Calculations on Al1 Cl1 Se1 in Pmmn with HSE06+D3 yield an average volume per atom of 22.0 Å3/atom.
Calculations on Al3 Mg2 Rh1 in R-3m (at 15 GPa) with PET-MAD-S 1.6 (machine-learned potential) yield an average volume per atom of 14.6 Å3/atom.
Calculations on Pb2CrWO6 in Fm-3m (-1.6% uniaxial strain along [110]) with CHGNet 0.3.0 (machine-learned potential) yield an average volume per atom of 13.0 Å3/atom.
With r²SCAN, we obtain for As2 Cu1 Hg1 Lu1 in P3m1 an average volume per atom of 21.8 Å3/atom.
Calculations on Cu3VSe4 (copper vanadium selenide) in I-42m with r²SCAN yield an average volume per atom of 20.8 Å3/atom.
With PET-OMat-S (machine-learned potential), we obtain for Cd1 Ni6 Ta1 in P4/mmm an average volume per atom of 12.6 Å3/atom.
With DFT-LDA, we obtain for alpha-CO in P213 an average volume per atom of 14.7 Å3/atom.
Calculations on HgV2O6 (mercury(II) metavanadate) in Amm2 with HSE yield an average volume per atom of 17.8 Å3/atom. Experiment gives HgV2O6 (Pbca) a volume of 11.81 Å³/atom (diffraction).
With GGA-PBEsol, we obtain for Co5 Fe1 Ga4 in P4/mmm (+0.8% biaxial strain in the (100) plane) an average volume per atom of 11.5 Å3/atom.
Calculations on As1 Cs1 Na1 Rb1 in P63mc (at 1 GPa) with PET-OMAD-S (machine-learned potential) yield an average volume per atom of 34.6 Å3/atom.
Calculations on merenskyite (palladium ditelluride) with HSE yield an average volume per atom of 24.4 Å3/atom. In the lab, it shows a volume of 23.90 Å³/atom (113 K, diffraction).
With r²SCAN, we obtain for Bi2 Mn6 P1 in P-62m (spins ferromagnetic) (remark: doubtful: it relaxed to a cell whose proportions differ from the given one's by over 8%) an average volume per atom of 17.5 Å3/atom.
Calculations on Hf1 Ni3 Pd1 Sb4 Ti2 in Pm with MACE-MPA-0 (machine-learned potential) yield an average volume per atom of 18.7 Å3/atom.
With HSEsol, we obtain for PdSe (palladium(II) selenide) in P63/mmc an average volume per atom of 17.6 Å3/atom. As measured, PdSe (P42/mbc) has a volume of 19.50 Å³/atom (153 K, diffraction).
Calculations on Ga8 Ru1 U2 in P4/mmm (+2.4% uniaxial strain along [001]) with DFT-LDA (remark: not the ground state; doubtful) yield an average volume per atom of 17.5 Å3/atom. Experiment gives unstrained Ga8 Ru1 U2 (P4/mmm) a volume of 18.53 Å³/atom (diffraction).
Calculations on HgMg3Se3Te in P3m1 with PET-OMat-S (machine-learned potential) yield an average volume per atom of 29.4 Å3/atom.
With GGA-PBEsol, we obtain for Ag1 Co2 Cu1 in P4mm an average volume per atom of 12.3 Å3/atom.
With AM05, we obtain for Ni2 Se6 Te1 in P-31m an average volume per atom of 19.7 Å3/atom.
With HSE, we obtain for Al3 B1 Ga1 N5 in R3m an average volume per atom of 9.7 Å3/atom.
With GGA-PBEsol, we obtain for V2Co3Pd in C2 an average volume per atom of 11.7 Å3/atom.
Calculations on Co2 Ga2 Yb1 in I4/mmm (-3% biaxial strain in the (001) plane) with MACE-MPA-0 (machine-learned potential) yield an average volume per atom of 16.0 Å3/atom.
With GGA-PBEsol, we obtain for Ag1 Au1 P4 Si4 in P2/c an average volume per atom of 20.0 Å3/atom.
Calculations on CuS (copper monosulfide) in R3m with r²SCAN yield an average volume per atom of 17.2 Å3/atom. When CuS (P63/mmc) is measured, the volume is 17.04 Å³/atom (diffraction).
With PBEsol+D3, we obtain for 3R-calcium disilicide an average volume per atom of 21.6 Å3/atom. In the lab, CaSi2 (P-3m1) shows a volume of 22.25 Å³/atom (diffraction).